DFT results

Within r2SCAN+U, BaVMo2O8 in P-3m1 is found to have a volume per atom of 16.9 A^3/atom. Ni$_3$Sr$_2$Si$_2$ in Pmma, #51 was studied in r2SCAN, where its plasma frequency ω$_p$ equals 2.73 eV, its √⟨v_F²⟩ equals 2.90 ×10⁵ m/s, its figure of merit ρ$_{0λ}$ equals 21.4 ×10⁻¹⁶ Ω m², its minimum plasma frequency equals 1.04 eV, its ω$_p$,max equals 3.81 eV and its ρ × λ (best axis) equals 11.5 ×10⁻¹⁶ Ω m². TaScC in Pmmn, #59 was studied in r2SCAN, where its incompressibility equals 135 GPa. Within r2SCAN, ScMnRu2 in P4/mmm is found to have a Mn magnetic moment of 3.56 μ_B and a Ru magnetic moment of -0.26 μ_B. WNiRb$_2$S$_4$ in Fddd, #70 was studied in r2SCAN+rVV10, where its average Bader volume of Rb equals 27.6 Å^3, its average Bader volume of Ni equals 13.0 Å^3, its average Bader volume of W equals 15.4 Å^3 and its average Bader volume of S equals 30.9 Å^3. Ti$_3$CSe in Cmcm, #63 was studied in r2SCAN, where its absorption cross section per unit volume of a small sphere in water from 400 to 700 nm equals 18 μm²/μm³ and its absorption cross section per unit volume of a small sphere in water from 700 to 1350 nm equals 5.2 μm²/μm³. UGa3 in Pm-3m was studied in r2SCAN, where its Fermi-level density of states equals 0.41 per eV per atom. Within r2SCAN, Pt$_5$Ca in P6/mmm, #191 is found to have a PDOS(E$_F$) of calcium 3d orbitals per eV per atom of Ca of 0.077 and a PDOS(E$_F$) of platinum 5d orbitals per eV per atom of Pt of 0.53. In$_9$ScY$_2$ in P4/mmm, #123 was studied in r2SCAN, where its color coordinate L* equals 88, its colour parameter a* equals 0.00, its b* value equals 4 and its chroma C* equals 4. Experimentally, Al2Sc6Ba7O19 (P63/mmc) has a volume of 15.13 Å³/atom (diffraction). Al$_2$Sc$_6$Ba$_7$O$_{19}$ in P6$_3$/mmc, #194 was studied in r2SCAN, where its volume per atom equals 15.1 A^3/atom. Al$_3$Pd$_2$Ti$_3$ in Immm, #71 was studied in r2SCAN, where its reflectivity for light of wavelength 450 nm equals 49 %, its reflectivity for light of wavelength 550 nm equals 55 %, its reflectivity for light of wavelength 633 nm equals 56 % and its reflectivity for light of wavelength 650 nm equals 57 %. Ni$_2$BaSb$_2$ in I4/mmm, #139 was studied in r2SCAN, where its Ni quadrupolar coupling magnitude equals 1.66 MHz, its highest Ni NQR frequency equals 0.828 MHz, its electric field gradient (EFG) V$_{zz}$ at antimony nuclei equals 19.6 ×10²¹ V/m², its η$_Q$(Sb) equals 0.00, its Sb quadrupolar coupling magnitude equals 258 MHz and its highest Sb NQR frequency equals 77.4 MHz. Within r2SCAN, Au6ZnIn in P4/mmm is found to have an indium 5p occupation number per atom of 2.5 and a normalized first moment of the occupied In 5p projected density of states about E$_F$ of -4.30 eV. Eu2PuMoO6 in C2/m was studied in r2SCAN+U, where its absolute local spin moment on Eu including SOC equals 6.41 μ_B, its absolute local spin moment on Pu including SOC equals 3.43 μ_B, its absolute local spin moment on Mo including SOC equals 1.63 μ_B and its total spin mag. moment incl. SO coupling equals 19.80 μB per formula unit. Within r2SCAN, Sr16Cu8O16(BO3)(CO3)7 in P1 is found to have a magnetic moment per atom of 0.00 μB per atom. Within r2SCAN, ZrPd$_2$Te$_4$ in Cmcm, #63 is found to have a formation energy from the elements of -0.56 eV per atom.